Simulation summary

Q: What does optB88-vdW give for a sheet of AlCl3 [C2/m] (2 layers)?
A: The hole effective mass (harmonic mean over directions) is 1.867 m₀.

Q: What does PBEsol give for Al₂PAs [No. 160]?
A: The hole effective mass (harmonic mean over directions) is 0.277 m₀, the Hill shear modulus is 42.30 GPa, the Hill Young's modulus EH is 107.7 GPa, the single-crystal elastic constant C11 is 143.9 GPa and the single-crystal elastic constant C12 is 51.38 GPa.

Q: What does PBEsol give for MgCdB4H16 [Cmm2]?
A: The hole effective mass (harmonic mean over directions) is 1.797 m₀.

Task: estimate the r²SCAN+D3(BJ) result for Zn₂Ge₂AsP₃ [No. 5].
Answer: hole effective mass (harmonic mean over directions) 0.193 m₀, Hill shear modulus 53.18 GPa, Hill Young's modulus EH 131.6 GPa, highest Gamma-point phonon wavenumber of the calculated cell 391.0 cm-1, isotropic Poisson ratio (VRH) 0.238 and longitudinal wave speed cL in a polycrystal 5.821 km s⁻¹

Q: What does revPBE give for Mg₂PCl [No. 187]?
A: The hole effective mass (harmonic mean over directions) is 0.675 m₀.

Task: estimate the mBJ result for GaAlO₃ [No. 155] (remark: doubtful).
Answer: hole effective mass (harmonic mean over directions) 1.657 m₀

Task: estimate the PBE+D3(BJ) result for a two-dimensional structure of HfSSe [No. 156] (2 layers).
Answer: hole effective mass (harmonic mean over directions) 0.209 m₀

Q: What does PBE give for Pb₅S₄Se [No. 12] (remark: doubtful)?
A: The hole effective mass (harmonic mean over directions) is 0.144 m₀.

Q: What does PBE+D3(BJ) give for a two-dimensional structure of SnPtS₂Se₂ [No. 6] (1 layer)?
A: The hole effective mass (harmonic mean over directions) is 0.398 m₀.

Task: estimate the PBE result for AlIn₂GaP₄ [No. 111].
Answer: hole effective mass (harmonic mean over directions) 0.201 m₀ and ΔE_mix vs. P4̄3m In₃GaP₄ and P4̄3m Al₃GaP₄ 9.609 meV/atom

Task: estimate the LDA result for BaSrHfSnO₆ [No. 82] (remark: doubtful).
Answer: hole effective mass (harmonic mean over directions) 1.440 m₀

Q: What does rev-vdW-DF2 give for SiCO₄ [No. 9]?
A: The hole effective mass (harmonic mean over directions) is 4.180 m₀.

Task: estimate the PBE result for rock-salt NaBr [Fm-3m].
Answer: hole effective mass (harmonic mean over directions) 1.052 m₀, Hill shear modulus 11.13 GPa, Hill Young's modulus EH 28.01 GPa, single-crystal elastic constant C11 37.74 GPa, single-crystal elastic constant C12 10.10 GPa and single-crystal elastic constant C44 9.63 GPa
When NaBr (Fm-3m) is measured, the shear modulus is 11.6 GPa, the Young's modulus is 30 GPa (polycrystal, 298 K), the C11 is 48 GPa (4.2 K), the C12 is 10.01 GPa (300 K) and the C44 is 9.9 GPa (NaCl type, single crystal, 298 K).

Task: estimate the PBEsol result for a two-dimensional structure of SnPtS₄.
Answer: hole effective mass (harmonic mean over directions) 0.455 m₀

Task: estimate the PBE result for InAlO₃ [No. 161] (remark: doubtful).
Answer: hole effective mass (harmonic mean over directions) 2.641 m₀

Q: What does PBE+D3(BJ) give for CdZnCl4 [C2/m] (remark: doubtful)?
A: The hole effective mass (harmonic mean over directions) is 1.950 m₀.